Computed values

monoclinic Al6P5Sb (C2, No. 5) was studied in mBEEF, where its computed widest gap in the density of states around EF equals 1.659 eV and its computed E_LUMO − E_HOMO equals 1.659 eV.

A neutral Cs vacancy (16-fold site) in Cs4Cu2SbBi (Amm2) (32-atom cell) was studied in r2SCAN+D3(BJ), where its computed widest gap in the density of states around EF equals 1.338 eV and its computed E_LUMO − E_HOMO equals 0.000 eV.

monoclinic Ga2AlP3 (Pm, No. 6) was studied in r2SCAN+D3(BJ)-ATM, where its computed widest gap in the density of states around EF equals 1.887 eV and its computed E_LUMO − E_HOMO equals 1.887 eV.

Br at the Cl position (Br_Cl) in cubic Sn2F3Cl (P2_13, No. 198) (1 in 4) was studied in HSE12s, where its computed widest gap in the density of states around EF equals 4.338 eV and its computed E_LUMO − E_HOMO equals 4.338 eV.

Within HSE06, a neutral H interstitial (H_i) in hexagonal LiCl (P6_3/mmc, No. 194) (48-atom cell) (remark: doubtful) is found to have a computed widest gap in the density of states around EF of 3.451 eV. Experimentally, undoped LiCl (Fm-3m) has a band gap of 9.5 eV (approximate, exciton absorption not clearly separated, optical absorption).

Sn at the Sc position (Sn_Sc) (site 4 of 4) in monoclinic YSc4AlN6 (Pm, No. 6) (1 in 16) was studied in optB88-vdW, where its computed widest gap in the density of states around EF equals 0.475 eV and its computed E_LUMO − E_HOMO equals 0.000 eV.

Within HSE06, zinc-blende BeSe (F-43m) is found to have a computed widest gap in the density of states around EF of 3.490 eV and a computed E_LUMO − E_HOMO of 3.490 eV. When it is measured, the band gap is 4.2 eV.

Within r2SCAN+rVV10, Si substituting for B (site 1 of 2) in GaB4P5 (Imm2) (1 in 12) is found to have a computed widest gap in the density of states around EF of 0.397 eV and a computed E_LUMO − E_HOMO of 0.000 eV.

Within DD-PBE0, a neutral native B interstitial (B_i) in monoclinic Al3B5N5P3 (Cm, No. 8) (32-atom cell) is found to have a computed widest gap in the density of states around EF of 1.473 eV and a computed E_LUMO − E_HOMO of 0.000 eV.

Sc at the Y position (Sc_Y) (site 1 of 2) in hexagonal YGaO3 (P6_3cm, No. 185) (1 in 6) was studied in AK13, where its computed widest gap in the density of states around EF equals 4.336 eV and its computed E_LUMO − E_HOMO equals 4.336 eV.

Within PBEsol, CaAl2B2O7 (R32) is found to have a computed widest gap in the density of states around EF of 4.784 eV and a computed E_LUMO − E_HOMO of 4.784 eV.

Within B3PW91, Tl at the Hg position (Tl_Hg) (2-fold site) in monoclinic Hg3PI3 (Pm, No. 6) (1 in 12) (remark: doubtful) is found to have a computed widest gap in the density of states around EF of 1.061 eV.

Within r2SCAN+D3(BJ)-ATM, neutral antisite Sc on the Br sublattice (Sc_Br) in cubic Fr2ScTlBr6 (Fm-3m, No. 225) (30-atom cell) is found to have a computed widest gap in the density of states around EF of 2.083 eV and a computed E_LUMO − E_HOMO of 0.220 eV.

Ba2HfSe4 (P21/m) was studied in DD-RSH-CAM, where its computed widest gap in the density of states around EF equals 3.703 eV and its computed E_LUMO − E_HOMO equals 3.703 eV.

Within r2SCAN, S substituting for O (site 7 of 8) in HfTiGe2O8 (Pm) (1 in 32) (remark: doubtful: the cells may differ in a second way, such as a distortion that only some of them made, so their differences needn't come from the stated change) is found to have a computed widest gap in the density of states around EF of 2.216 eV and a computed E_LUMO − E_HOMO of 2.216 eV.

monoclinic Pb7S5SeTe (Cm, No. 8) was studied in SCAN0, where its computed widest gap in the density of states around EF equals 1.565 eV and its computed E_LUMO − E_HOMO equals 1.565 eV.

A neutral vacancy on the O sublattice (V_O) in tetragonal BiOBr (24-atom cell) was studied in LDA, where its computed widest gap in the density of states around EF equals 1.359 eV and its computed E_LUMO − E_HOMO equals 1.359 eV. Measurements on undoped BiOBr (P4/nmm) find a band gap of 2.87 eV.

Within LDA, P at the As position (P_As) (next to 2 Al and 2 B) in monoclinic Al3B2As5 (Cm, No. 8) (1 in 25) is found to have a computed widest gap in the density of states around EF of 0.621 eV and a computed E_LUMO − E_HOMO of 0.621 eV.

Within DD-r2SCANH, monoclinic ordered Mg0.5Zn0.5Se (Cm, No. 8) (under +0.8% of biaxial strain in the (10-10) plane ({211} on the underlying cubic axes)) is found to have a computed widest gap in the density of states around EF of 3.356 eV and a computed E_LUMO − E_HOMO of 3.356 eV.

Within HSE06, O at the N position (O_N) (next to 2 Ga and 2 In) in monoclinic In3Ga2AlN6 (P2, No. 3) (1 in 12) is found to have a computed widest gap in the density of states around EF of 1.409 eV and a computed E_LUMO − E_HOMO of 0.000 eV.

SrBi2O4 (C2/m) was studied in rVV10, where its computed widest gap in the density of states around EF equals 2.299 eV and its computed E_LUMO − E_HOMO equals 2.299 eV.

Within AM05, a neutral vacancy on the Ta sublattice (V_Ta) in δ-TaNO (30-atom cell) (remark: doubtful) is found to have a computed widest gap in the density of states around EF of 0.900 eV. In experiments on undoped TaNO (P21/c), the band gap is 2.5 eV (approximate value).

V substituting for Sn in Sr2SnO4 (Cmce) (1 in 4) was studied in DD-RSH-CAM, where its computed widest gap in the density of states around EF equals 6.141 eV, its computed E_LUMO − E_HOMO equals 6.141 eV, its net spin magnetic moment per cell equals 1 μ_B and its largest atomic spin magnetic moment equals 1.008 μ_B. In the lab, undoped Sr2SnO4 (Cmce) shows an optical gap of 4.6 eV (roughly, at an unstated temperature, by optical absorption).

Zn substituting for Cd in CdAt2 (C2/m) (1 in 12) was studied in HSE06+D3(BJ), where its computed widest gap in the density of states around EF equals 2.000 eV and its computed E_LUMO − E_HOMO equals 2.000 eV.